Calculated properties

Task: estimate the SevenNet-0 (machine-learned potential) result for alpha-cristobalite silicon dioxide (space group P4<sub>1</sub>2<sub>1</sub>2, #92) ([001] axis strained uniaxially by -1%).
Answer: lowest optical phonon at the zone centre (negative if imaginary) 36.40 cm⁻¹

Q: What does PET-MAD-S 1.6 (machine-learned potential) give for marcasite-type ruthenium diarsenide?
A: The volume is 16.9 Å³ per atom.
As measured, it has a volume of 16.61 Å³/atom (diffraction).

Task: estimate the LDA result for Sr2TiRuO6 (space group P4/mmm).
Answer: density of states within about 0.2 eV of the Fermi level 0.348 states/eV per atom

Task: estimate the PBEsol result for orthorhombic NiPdPtFe<sub>9</sub> (space group Amm2, #38) ((100) biaxial strain, ε = -1.5%).
Answer: lattice constant a 3.721 Å, lattice constant b 5.046 Å, lattice constant c 15.15 Å, density 10.08 g/cm³, mean distance to the nearest neighbour 2.462 Å and shortest distance from Fe to its first shell of neighbours 2.411 Å

Task: estimate the PBEsol result for trigonal Mn<sub>2</sub>PI (space group P3m1, #156) (remark: not the ground state).
Answer: calculated band gap 0.00 eV

Q: What does r2SCAN give for trigonal NbTaC (space group P3m1, #156) ((0001)-plane biaxial strain: +1.5%, cell clamped out of plane)?
A: The density of states within about 0.2 eV of the Fermi level is 0.264 states/eV per atom.

Task: estimate the r2SCAN result for Cs2Te3 (space group Cmc21) (+2.25% shear strain between [100] and [010]).
Answer: mean electron effective mass 0.43 electron masses

Task: estimate the MACE-MPA-0+D3(BJ) (machine-learned potential) result for trigonal In<sub>4</sub>Se<sub>3</sub>S (space group P3m1, #156).
Answer: volume 29.4 Å³ per atom

Q: What does PBEsol give for cubic cadmium telluride (space group F-43m, #216) ((111)-plane biaxial strain: +3%, cell clamped out of plane) (remark: without LO-TO splitting)?
A: The highest zone-center phonon frequency is 131 cm⁻¹.
Experiment gives unstrained CdTe (F-43m) a highest zone-centre phonon of 141 cm⁻¹ (Raman scattering).

Task: estimate the LAK result for tetragonal MnCo<sub>3</sub>Fe<sub>4</sub> (space group P4/mmm, #123).
Answer: net magnetic moment 2.46 μB per atom

Q: What does r2SCAN give for trigonal Al<sub>5</sub>InN<sub>5</sub>As (space group P3m1, #156)?
A: The volume is 12.8 Å³ per atom.

Q: What does PBEsol give for monoclinic AlAuRu<sub>3</sub>B<sub>7</sub> (space group Pm, #6) ((001) biaxial strain, ε = -2%)?
A: The calculated band gap is 0.00 eV.

Q: What does PBEsol give for TiHfCN (space group P4/mmm) (+0.8% uniaxial strain along [001])?
A: The lowest optical phonon at the zone centre (negative if imaginary) is 222.3 cm⁻¹.

Q: What does PBEsol give for tetragonal Al<sub>8</sub>Fe<sub>4</sub>Th (space group I4/mmm, #139) ([110] axis strained uniaxially by +0.75%)?
A: The mean transverse strain is -0.168 %.

Task: estimate the PBEsol result for monoclinic hafnium titanate (HfTiO<sub>4</sub>) (space group C2, #5) ((001)-plane biaxial strain: +2%, cell clamped out of plane) (remark: doubtful).
Answer: energy relative to the unstrained cell 10.77 meV/atom

Task: estimate the HSE03 result for cubic ScLiAg<sub>2</sub>F<sub>6</sub> (space group Fm-3m, #225) (under 6 GPa).
Answer: calculated band gap 4.00 eV

Q: What does PBEsol give for Pt2Mo-type Ni<sub>2</sub>V?
A: The density of states within about 0.2 eV of the Fermi level is 0.849 states/eV per atom and the mean Fermi velocity is 3.530 10⁵ m/s.

Task: estimate the vdW-DF-cx result for hexagonal AlB<sub>3</sub>N<sub>2</sub>P<sub>2</sub> (space group P-6m2, #187) (remark: doubtful: it includes the strain energy of another functional's geometry).
Answer: formation energy -0.10 eV per atom

Q: What does HSE06 give for wurtzite magnesium telluride?
A: The calculated band gap is 3.28 eV.
In the lab, it shows a band gap of 3.49 eV (β, wurtzite, direct).

Task: estimate the vdW-DF-cx result for 3R-molybdenum disulphide (sheared by +0.75% between the [0001] and [11-20] axes).
Answer: calculated smallest direct gap 1.771 eV

Q: What does PBE give for orthorhombic FeMn<sub>3</sub>C<sub>3</sub> (space group Cmcm, #63)?
A: The net magnetic moment is 1.05 μB per atom.

Task: estimate the r2SCAN result for monoclinic Si<sub>8</sub>C<sub>5</sub>Ge<sub>3</sub> (space group Cm, #8) ([001] axis strained uniaxially by +2.4%).
Answer: lattice constant a 22.85 Å, lattice constant b 3.294 Å, lattice constant c 6.096 Å, density 3.768 g/cm³, mean distance to the nearest neighbour 1.992 Å and shortest distance from Ge to its first shell of neighbours 2.260 Å

Q: What does optB88-vdW give for orthorhombic SrH<sub>4</sub>O<sub>3</sub> (space group Pmc2<sub>1</sub>, #26)?
A: The calculated band gap is 4.41 eV.

Q: What does PET-OMat-S (machine-learned potential) give for Co2Si-type dinickel germanide (sheared by +2.25% between the [010] and [001] axes)?
A: The energy relative to the unstrained cell is 0.849 meV/atom and the shear stress is 1.008 GPa.